DFT results

vdW-DF3-opt2 run on CaNb2O6 (space group Pbcn) finished: mean atomic volume = 12.5 Å³/atom [measured: volume 12.41 Å³/atom (diffraction)]
r2SCAN+D3 run on Ba2TiO4 (space group P21/c) finished: mean atomic volume = 17.5 Å³/atom [measured: volume 17.65 Å³/atom (diffraction)]
RPBE run on bcc Rb finished: mean atomic volume = 100.5 Å³/atom [measured: volume 88.23 Å³/atom (77 K, diffraction)]
r2SCAN+D4 run on Cs2CuNbSe4 (space group Fddd) finished: mean atomic volume = 33.7 Å³/atom [measured: volume 33.39 Å³/atom (293 K, diffraction)]
r2SCAN run on GdRh2Si2 (space group I4/mmm) finished: mean atomic volume = 16.4 Å³/atom
revTPSS run on NaBaP3O9 (space group P2_12_12_1) finished: mean atomic volume = 14.5 Å³/atom [measured: volume 14.02 Å³/atom (diffraction)]
BLYP run on gamma-Ag2WO4 finished: mean atomic volume = 16.0 Å³/atom
PBE0 run on magnesiochromite (MgCr2O4) finished: mean atomic volume = 10.3 Å³/atom [measured: volume 10.32 Å³/atom (293 K, diffraction)]
r2SCAN run on Cs2Sb (space group Pnma) finished: mean atomic volume = 49.6 Å³/atom [measured: volume 46.27 Å³/atom (diffraction)]
PBEsol run on zircon-type TmPO4 finished: mean atomic volume = 11.4 Å³/atom [measured: volume 11.62 Å³/atom (diffraction)]
HSE06 run on RbAg2SbS4 (space group P3_221) finished: mean atomic volume = 27.4 Å³/atom [measured: volume 26.49 Å³/atom (diffraction)]
MS2 run on AuCu3-type LuPd3 finished: mean atomic volume = 16.4 Å³/atom [measured: volume 16.35 Å³/atom (diffraction)]